Computed values

ordered Mg₀.₇₅Zn₀.₂₅O (space group P-43m), -1% (001) biaxial strain by PBE+D3(BJ) → V/N 12.1 Å^3/atom
HfMnSi2 (space group Pmn21) by DFT-LDA → magnetization M 0.23 μB per atom
Pd₈In₂Se (space group P4/mmm) by DFT-LDA → lattice constant a 3.963 Å, unit-cell parameter c 10.88 Å, density 11.28 g/cm³, average distance from each atom to its closest neighbor 2.648 Å, shortest In nearest-neighbour distance 2.764 Å, maximum first-shell bond length around indium 2.806 Å [experiment: a = 4.007, c = 10.945 Å (powder X-ray diffraction)]
KCoMnF₆ (space group Imma) by PBE+U → largest local magnetic moment (spin contribution) 3.880 μB
ordered Sc₀.₅In₀.₅N (space group R-3m), +1.2% (0001) biaxial strain by GGA-PBEsol → computed minimum vertical band gap 2.329 eV
Mn2BiCl (space group P-6m2) by HSE → computed band gap 0.16 eV
Ba₃Hf₂TiO₉ (space group P-3m1) by GGA-PBEsol → V/N 13.8 Å^3/atom
La2ScAlO6 (space group C2/m) by r2SCAN+rVV10 → computed minimum vertical band gap 4.548 eV
HfW₂N₃ (space group I4/mmm) by r2SCAN+SOC (remark: doubtful) → DOS within ~0.2 eV of EF 0.493 states/eV per atom
HfSnTe₃S (space group Pm), +1.5% shear, axes [010] and [100] by r2SCAN+D3(BJ) (remark: doubtful) → DOS within ~0.2 eV of EF 0.191 states/eV per atom
Cs₂Ge₂Cl₃Br₃ (space group Cm) by revPBE (remark: doubtful: it includes the strain energy of another functional's geometry) → E_form -1.31 eV per atom
ordered Sn₀.₅Ge₀.₂₅Si₀.₂₅ (space group R3m), pressure: 0.5 GPa by GGA-PBEsol (remark: without LO-TO splitting) → maximum zone-center phonon frequency (no LO-TO splitting) 368 cm^-1
HfRu₂N₃ (space group P-3m1) by DFT-LDA → DOS within ~0.2 eV of EF 0.616 states/eV per atom
BPS₄ (space group I222) by DFT-LDA → computed band gap 1.81 eV [experiment: BPS4 (alloy, Ibam): band gap 3.3 eV (UV-vis-NIR spectroscopy)]
W3TaFe8 (space group P3m1) by SevenNet-0 (machine-learned potential) → lowest zone-center optical phonon frequency (negative if imaginary) 79.48 cm^-1
In₄SbBi₃ (space group I4mm) by PBE+D3(BJ) → V/N 29.4 Å^3/atom
Ti₂TaNbSe₈ (space group C2/m) by GGA-PBEsol (remark: doubtful) → DOS within ~0.4 eV of EF 0.550 states/eV per atom
TiTaSiGe (space group Pmmn), +1.2% (100) biaxial strain by r²SCAN → lattice constant a 3.565 Å, cell parameter along the b axis 4.689 Å, unit-cell parameter c 7.612 Å, density 8.601 g/cm³, average distance from each atom to its closest neighbor 2.572 Å, shortest Si nearest-neighbour distance 2.538 Å
TiWN₂ (space group R-3m), pressure: 3 GPa by GGA-PBEsol → volume strain εV -0.832 %
In₆S₇ (space group P2₁/m) by HSE06@PBE → computed band gap 0.58 eV [experiment: band gap 0.64 eV (single crystal, electrical conductivity and Hall coefficient against temperature)]
BaSrHf2O6 (space group P4/mmm) by SevenNet-0 (machine-learned potential) → E_form -3.41 eV per atom
Ca₃ZnF₈ (space group Cmmm), -2.4% (100) biaxial strain by GGA-PBEsol (remark: doubtful) → hole effective mass (harmonic mean over directions) 4.311 m0
wurtzite ZnS, +0.5% [0001] uniaxial strain by GGA-PBE → low-frequency dielectric constant 9.3 [experiment: unstrained ZnS (F-43m): static permittivity 8.9 (300 K, oscillator fit to infrared reflectivity)]
Y₂PCl₂F (space group Pmmm) by PET-MAD-S 1.6 (machine-learned potential) (remark: without LO-TO splitting) → maximum zone-center phonon frequency (no LO-TO splitting) 407 cm^-1
ScInAlN₃ (space group P3m1), +0.75% [11-20] uniaxial strain by MACE-MPA-0 (machine-learned potential) → V/N 11.0 Å^3/atom
L12 Fe3Pt (space group Pm-3m) by TPSS → DOS within ~0.2 eV of EF 1.056 states/eV per atom, electron spin polarization in an energy window around EF -50.59 %, largest local magnetic moment (spin contribution) 2.637 μB [experiment: ordered moment 2.7 μB (for Fe)]
Sr₃Ti₂HfO₉ (space group P4/mmm) by PET-OMat-S (machine-learned potential) → V/N 12.9 Å^3/atom
Pt₂PAsSe₆ (space group Cm), fixed Ni₂PAsSe₆ cell by rev-vdW-DF2 → DOS within ~0.2 eV of EF 0.515 states/eV per atom
LiYCu₄ (space group F-43m) by MACE-MPA-0 (machine-learned potential) → V/N 15.6 Å^3/atom
ordered Sc₀.₇₅In₀.₂₅N (space group I4/mmm), +1% (001) biaxial strain by GGA-PBEsol → V/N 11.7 Å^3/atom
HfWCN (space group P3m1) by revPBE → DOS within ~0.2 eV of EF 0.366 states/eV per atom, avg. Fermi velocity vF 3.628 10⁵ m/s
FeCrO₄, atomically thin sheet, uniaxial strain of -3% in the sheet plane, transverse to the shortest primitive vector by GGA-PBE → E_vac − EF 7.04 eV